Simulation summary

Co-Cu-Al compound CoCuAl6 [P-6m2, No. 187] by DFT (PBEsol) (remark: doubtful) -> D(E) averaged from about 0.2 eV below to about 0.2 eV above EF 0.399 states/eV per atom
V4C2GaSn [P-6m2, No. 187] by MACE-MPA-0 (machine-learned potential) -> B0 164 GPa
Mn3Si2Te6 (manganese silicon telluride) [P-31c, No. 163], at 6 GPa by DFT (PBEsol) (remark: not the ground state) -> V/N 21.3 A^3/atom
AlGaO3 [C2/c], -1.6% biaxial strain in the (001) plane by DD-r2SCANH -> calculated electronic band gap 6.50 eV; vs experimental value: AlGaO3 (alloy, R-3c): band gap = 6.45 eV (film, XPS energy-loss onset)